First-principles data

Formula & Space group & Case & Method & Remark & Result & measured \\
\hline
Ru-Pd compound RuPd$_{3}$ & Pm$\bar{3}$m & - & MACE-MPA-0 (machine-learned potential) & - & formation energy 0.2 eV per atom & - \\
SrB$_{2}$PtO$_{6}$ & R$\bar{3}$ & -3.6% equibiaxial strain in (0001) & DFT-HSE06 & doubtful: two programs disagree under PBEsol & E$_{strain}$ 23.83 meV per atom & - \\
YAl3B4O12 & R32 & at 16 GPa & DFT-HSE06 & - & length of lattice vector a 9.131 Å; length of lattice vector c 6.945 Å; mass density 4.024 g/cm3; mean nearest-neighbour distance 1.469 Å & YAl3B4O12 (huntite type, R32) at ambient pressure: density 3.72 g/cm³ (single crystal); YAl3B4O12 (huntite-type trigonal, R32) at ambient pressure: a = 9.286, c = 7.231 Å (single crystal, 296 K, hexagonal setting, single-crystal X-ray diffraction) \\
TbPdAl5 & P4/mmm & - & LDA+U & - & V/N 18 A^3/atom & - \\
Gd2AgZn & P4/mmm & +1% biaxial strain in the (001) plane & optB88-vdW+U+SOC & - & calculated bandgap energy 0.0 eV & - \\
Ti$_{2}$Ir$_{2}$Co$_{2}$CdGa & P$\bar{4}$m2 & at the lattice parameters of Ti$_{2}$Ir$_{2}$Co$_{2}$ZnGa & DFT-PBEsol & - & polycrystalline transverse sound velocity 1.986 km/s; Debye temperature from elastic wave velocities 284.6 K & - \\
layered lithium chromium oxide & R$\bar{3}$m & - & HSE03 & not the ground state & magnetic moment per atom 0.8 μB/atom & - \\
In$_{2}$Ga$_{2}$STe$_{5}$ & Cm & +3% equibiaxial strain in (100) & DFT-PBEsol & - & D(E) averaged from about 0.2 eV below to about 0.2 eV above E$_{F}$ 0.069 states/eV per atom; E$_{strain}$ 9.729 meV per atom; average in-plane stress (tensile positive) 1.625 GPa & - \\
gallium yttrium nitride (GaYN$_{2}$) & P$\bar{3}$m1 & - & HSE06+D3 & - & calculated bandgap energy 2.3 eV & - \\
Ti2NbVO8 & P2/m & - & DFT-r2SCAN & - & min. V–1NN distance 1.993 Å; first-shell V bond distance (max.) 2.005 Å & - \\
lead bismuth sulfide (PbBi$_{2}$S$_{4}$) & R$\bar{3}$m & - & r2SCAN+rVV10 & - & length of lattice vector a 4.064 Å; length of lattice vector c 38.42 Å; mass density 6.830 g/cm3; mean nearest-neighbour distance 2.823 Å; min. S–1NN distance 2.731 Å; first-shell S bond distance (max.) 2.989 Å & PbBi2S4 (galenabismuthite, Pnma): density 7.04 g/cm³ (298 K, specific gravity) \\
MgIrAgIn & P-43m & - & MS2 & - & D(E) averaged from about 0.4 eV below to about 0.4 eV above E$_{F}$ 0.357 states/eV per atom & - \\